DFT results

Calculations on BaB2HfO6 (R-3) (+1% uniaxial strain along [11-20]) with MACE-MPA-0+D3(BJ) (machine-learned potential) yield a volume per atom of 13.2 Å³/atom. In the lab, unstrained BaB2HfO6 (R3c) shows a volume of 13.00 Å³/atom (295 K, diffraction).
With LDA, we obtain for TiV2CN2 (P-3m1) a density of states N(E) averaged over approximately EF ± 0.2 eV of 0.629 states/eV per atom.